First-principles data

MgSnBr6 in R-3 (-1.5% biaxial strain in the (0001) plane) was studied in DFT-HSE06, where its volume equals 28.6 Å³/atom.
Within RPA@r2SCAN, TiRhBi in F-43m is found to have a formation energy of -0.58 eV/atom.
AlPd₂Y in P6₃/mmc, #194 (+3.38% shear strain between [11-20] and [1-100]) was studied in HSE03, where its calculated band gap equals 0.00 eV.
CsNa5H4F2 in Cmmm was studied in DFT (LDA), where its formation energy equals -1.13 eV/atom.
Within DFT-PBEsol, Li₂RbAs in R-3m, #166 is found to have an electron effective mass of 0.15 m_e.
PdPtGe₄ in P4/mmm, #123 was studied in DFT-PBEsol (remark: without LO-TO splitting), where its highest zone-center phonon equals 207 cm-1.
Within DFT-HSE06, AlIn₂Zr in I4/mmm, #139 is found to have an elastic constant C13 of 43.40 GPa, an elastic constant C33 of 171.9 GPa, an elastic constant C44 of 69.40 GPa, a Poisson's ratio (Hill average) of 0.209, a longitudinal speed of sound in a polycrystal of 5.105 km/s and a transverse speed of sound in a polycrystal of 3.095 km/s.
Zn₆S₂Te₃Se in P1, #1 was studied in evGW0@r2SCAN, where its calculated band gap equals 2.59 eV.
HfZrInAl in P4mm (on the lattice of HfTiInAl) was studied in DFT-r2SCAN, where its resistivity from phonons at 300 K (in the basal plane) equals 12.99 μΩ cm, its resistivity from phonons at 300 K (along c) equals 54.85 μΩ cm, its electron-phonon coupling constant λ equals 0.394 and its electrons' mean free path at 300 K equals 7.154 nm.
beta-TeO₃ was studied in SOGGA11-X, where its volume equals 11.4 Å³/atom. As measured, it has a volume of 11.27 Å³/atom (diffraction).
Al₂ScN₃ in I-4m2, #119 was studied in DFT-PBEsol, where its static dielectric constant equals 10.3.
NbTlOBr₄ in C2, #5 was studied in RS-DDH, where its calculated band gap equals 2.15 eV.